{"formula": "MnNiO6Te", "sg": "P42nm", "xc": "r2SCAN+U shifted to the HSE06 gap", "refractive index at long wavelengths": 2.49, "electronic permittivity": 6.19, "refractive index at 589 nm": 2.78, "birefringence at long wavelengths": 0.109, "birefringence at 589 nm": 0.225, "onset of direct absorption at 1 per μm [eV]": 1.83}
{"formula": "RbCuO", "sg": "I4/mmm", "xc": "r2SCAN shifted to the HSE06 gap", "refractive index at long wavelengths": 1.86, "electronic permittivity": 3.47, "refractive index at 589 nm": 1.94, "birefringence at long wavelengths": 0.115, "birefringence at 589 nm": 0.154, "Abbe number": 13}
{"formula": "Ba3Br2O6Se2", "sg": "C2/c", "xc": "r2SCAN shifted to the HSE06 gap", "refractive index at long wavelengths": 1.79, "electronic permittivity": 3.22, "refractive index at 589 nm": 1.82, "birefringence at long wavelengths": 0.097, "birefringence at 589 nm": 0.104, "Abbe number": 40}
{"formula": "Rb2Sr2US6", "sg": "C2/m", "xc": "r2SCAN+rVV10 shifted to the HSE06 gap", "refractive index at long wavelengths": 2.09, "electronic permittivity": 4.36, "refractive index at 589 nm": 2.24, "birefringence at long wavelengths": 0.094, "birefringence at 589 nm": 0.139, "onset of direct absorption at 1 per μm [eV]": 2.83}
{"formula": "Li4Se4Th", "sg": "C2/m", "xc": "r2SCAN shifted to the HSE06 gap", "refractive index at long wavelengths": 2.23, "electronic permittivity": 4.98, "refractive index at 589 nm": 2.37, "birefringence at long wavelengths": 0.060, "birefringence at 589 nm": 0.070, "Abbe number": 11}
{"formula": "spinel cobalt orthogermanate", "xc": "r2SCAN+U shifted to the HSE06 gap", "refractive index at long wavelengths": 1.99, "electronic permittivity": 3.96, "refractive index at 589 nm": 2.03, "Abbe number": 30, "onset of direct absorption at 1 per μm [eV]": 4.09, "calculated onset above band gap [eV]": 0.79}
{"formula": "CsMoO6U", "sg": "Imma", "xc": "r2SCAN+U shifted to the HSE06 gap", "refractive index at long wavelengths": 2.41, "electronic permittivity": 5.79, "refractive index at 589 nm": 2.66, "birefringence at long wavelengths": 0.163, "birefringence at 589 nm": 0.467, "onset of direct absorption at 1 per μm [eV]": 1.06}
{"formula": "Ag5CeRa2S6", "sg": "C2/m", "xc": "r2SCAN shifted to the HSE06 gap", "refractive index at long wavelengths": 2.36, "electronic permittivity": 5.55, "refractive index at 589 nm": 2.46, "birefringence at long wavelengths": 0.074, "birefringence at 589 nm": 0.079, "onset of direct absorption at 1 per μm [eV]": 3.31}
{"formula": "BeGeLi2Se4", "sg": "I-4", "xc": "r2SCAN shifted to the HSE06 gap", "refractive index at long wavelengths": 2.35, "electronic permittivity": 5.54, "refractive index at 589 nm": 2.50, "birefringence at long wavelengths": 0.028, "birefringence at 589 nm": 0.047, "Abbe number": 11}
{"formula": "sulvanite-type copper tantalum sulfide", "xc": "r2SCAN shifted to the HSE06 gap", "refractive index at long wavelengths": 2.46, "electronic permittivity": 6.06, "refractive index at 589 nm": 2.62, "Abbe number": 12, "onset of direct absorption at 1 per μm [eV]": 3.46, "calculated onset above band gap [eV]": 0.53, "experiment": "Cu3TaS4 (P-43m): refractive index = 2.45 (film, at 477 nm, optical interference fringes)"}
{"formula": "CdCoF6Li2", "sg": "R3", "xc": "r2SCAN+U shifted to the HSE06 gap", "refractive index at long wavelengths": 1.51, "electronic permittivity": 2.29, "refractive index at 589 nm": 1.52, "birefringence at long wavelengths": 0.012, "birefringence at 589 nm": 0.012, "Abbe number": 68}
{"formula": "KNa2O3PS", "sg": "Cm", "xc": "r2SCAN shifted to the HSE06 gap", "refractive index at long wavelengths": 1.66, "electronic permittivity": 2.77, "refractive index at 589 nm": 1.69, "birefringence at long wavelengths": 0.098, "birefringence at 589 nm": 0.107, "Abbe number": 42}
{"formula": "CdFrLiTe2", "sg": "I-4m2", "xc": "r2SCAN+rVV10 shifted to the HSE06 gap", "refractive index at long wavelengths": 2.39, "electronic permittivity": 5.71, "refractive index at 589 nm": 2.62, "birefringence at long wavelengths": 0.027, "birefringence at 589 nm": 0.032, "onset of direct absorption at 1 per μm [eV]": 2.30}
{"formula": "Cl6HgLi2Mn", "sg": "R3", "xc": "r2SCAN+U shifted to the HSE06 gap", "refractive index at long wavelengths": 1.89, "electronic permittivity": 3.56, "refractive index at 589 nm": 1.94, "birefringence at long wavelengths": 0.017, "birefringence at 589 nm": 0.016, "Abbe number": 21}
{"formula": "HfK2O6Pu", "sg": "Fm-3m", "xc": "r2SCAN shifted to the HSE06 gap", "refractive index at long wavelengths": 2.17, "electronic permittivity": 4.69, "refractive index at 589 nm": 2.29, "onset of direct absorption at 1 per μm [eV]": 2.60, "calculated onset above band gap [eV]": 0.43, "onset of direct absorption at 10 per μm [eV]": 3.23}
{"formula": "AlVSbO6", "sg": "P42nm", "xc": "r2SCAN+U shifted to the HSE06 gap", "refractive index at long wavelengths": 2.11, "electronic permittivity": 4.44, "refractive index at 589 nm": 2.18, "birefringence at long wavelengths": 0.111, "birefringence at 589 nm": 0.120, "Abbe number": 22}
{"formula": "Mg3O6Po", "sg": "R-3", "xc": "r2SCAN shifted to the HSE06 gap", "refractive index at long wavelengths": 1.93, "electronic permittivity": 3.71, "refractive index at 589 nm": 1.99, "birefringence at long wavelengths": 0.007, "birefringence at 589 nm": 0.014, "Abbe number": 17}
{"formula": "Ca2SnS4", "sg": "Ama2", "xc": "r2SCAN+rVV10 shifted to the HSE06 gap", "refractive index at long wavelengths": 2.32, "electronic permittivity": 5.36, "refractive index at 589 nm": 2.44, "birefringence at long wavelengths": 0.075, "birefringence at 589 nm": 0.085, "Abbe number": 14}
{"formula": "SrAt2·2H2O", "sg": "C2/c", "xc": "r2SCAN shifted to the HSE06 gap", "refractive index at long wavelengths": 2.03, "electronic permittivity": 4.13, "refractive index at 589 nm": 2.11, "birefringence at long wavelengths": 0.029, "birefringence at 589 nm": 0.031, "Abbe number": 17}
{"formula": "laurionite-type strontium hydroxide iodide", "xc": "r2SCAN shifted to the HSE06 gap", "refractive index at long wavelengths": 1.87, "electronic permittivity": 3.50, "refractive index at 589 nm": 1.92, "birefringence at long wavelengths": 0.043, "birefringence at 589 nm": 0.050, "Abbe number": 28}
{"formula": "ErO2STm", "sg": "P3m1", "xc": "r2SCAN shifted to the HSE06 gap", "refractive index at long wavelengths": 2.15, "electronic permittivity": 4.63, "refractive index at 589 nm": 2.21, "birefringence at long wavelengths": 0.001, "birefringence at 589 nm": 0.000, "Abbe number": 31}
{"formula": "CdScO(AsO4)", "sg": "C2/c", "xc": "r2SCAN shifted to the HSE06 gap", "refractive index at long wavelengths": 1.88, "electronic permittivity": 3.53, "refractive index at 589 nm": 1.91, "birefringence at long wavelengths": 0.098, "birefringence at 589 nm": 0.106, "Abbe number": 35}
{"formula": "K2UI5", "sg": "Pnma", "xc": "r2SCAN+U shifted to the HSE06 gap", "refractive index at long wavelengths": 1.98, "electronic permittivity": 3.91, "refractive index at 589 nm": 2.06, "birefringence at long wavelengths": 0.024, "birefringence at 589 nm": 0.036, "Abbe number": 15}
{"formula": "RbEu(SeO4)2", "sg": "C2/m", "xc": "r2SCAN shifted to the HSE06 gap", "refractive index at long wavelengths": 1.60, "electronic permittivity": 2.56, "refractive index at 589 nm": 1.62, "birefringence at long wavelengths": 0.031, "birefringence at 589 nm": 0.034, "Abbe number": 31}
{"formula": "Ba3Ca2FO12P3", "sg": "P63/m", "xc": "r2SCAN shifted to the HSE06 gap", "refractive index at long wavelengths": 1.67, "electronic permittivity": 2.78, "refractive index at 589 nm": 1.68, "birefringence at long wavelengths": 0.009, "birefringence at 589 nm": 0.009, "Abbe number": 69}
{"formula": "NaPaPtS3", "sg": "Cmcm", "xc": "r2SCAN shifted to the HSE06 gap", "refractive index at long wavelengths": 2.94, "electronic permittivity": 8.65, "refractive index at 589 nm": 3.64, "birefringence at long wavelengths": 0.655, "birefringence at 589 nm": 1.443, "onset of direct absorption at 1 per μm [eV]": 1.67}
{"formula": "Cl3FFeTl2", "sg": "Immm", "xc": "r2SCAN+U+rVV10 shifted to the HSE06 gap", "refractive index at long wavelengths": 2.06, "electronic permittivity": 4.26, "refractive index at 589 nm": 2.14, "birefringence at long wavelengths": 0.041, "birefringence at 589 nm": 0.037, "onset of direct absorption at 1 per μm [eV]": 3.47}
{"formula": "Ba3In2O6", "sg": "I4/mmm", "xc": "r2SCAN shifted to the HSE06 gap", "refractive index at long wavelengths": 1.99, "electronic permittivity": 3.97, "refractive index at 589 nm": 2.07, "birefringence at long wavelengths": 0.030, "birefringence at 589 nm": 0.044, "onset of direct absorption at 1 per μm [eV]": 2.85}
{"formula": "Cs2LaS4Tb", "sg": "P2/m", "xc": "r2SCAN+rVV10 shifted to the HSE06 gap", "refractive index at long wavelengths": 2.16, "electronic permittivity": 4.67, "refractive index at 589 nm": 2.27, "birefringence at long wavelengths": 0.071, "birefringence at 589 nm": 0.089, "Abbe number": 14}
{"formula": "h-BN", "sg": "P63/mmc", "xc": "r2SCAN+rVV10 shifted to the HSE06 gap", "refractive index at long wavelengths": 1.93, "electronic permittivity": 3.73, "refractive index at 589 nm": 1.97, "birefringence at long wavelengths": 0.349, "birefringence at 589 nm": 0.376, "Abbe number": 36, "experiment": "refractive index = 1.8 (hexagonal), electronic permittivity = 4.95 (hexagonal, in the basal plane), size of the birefringence = 0.9 (hexagonal layered (hBN), single crystal, at 250 nm, optically negative, imaging spectroscopic ellipsometry)"}
{"formula": "Co2O7Y2", "sg": "R-3", "xc": "r2SCAN+U shifted to the HSE06 gap", "refractive index at long wavelengths": 2.79, "electronic permittivity": 7.76, "refractive index at 589 nm": 3.47, "onset of direct absorption at 1 per μm [eV]": 2.01, "calculated onset above band gap [eV]": 0.04, "onset of direct absorption at 10 per μm [eV]": 2.36}
{"formula": "B2ClO4Pr", "sg": "P-1", "xc": "r2SCAN shifted to the HSE06 gap", "refractive index at long wavelengths": 1.79, "electronic permittivity": 3.19, "refractive index at 589 nm": 1.81, "birefringence at long wavelengths": 0.046, "birefringence at 589 nm": 0.047, "Abbe number": 51}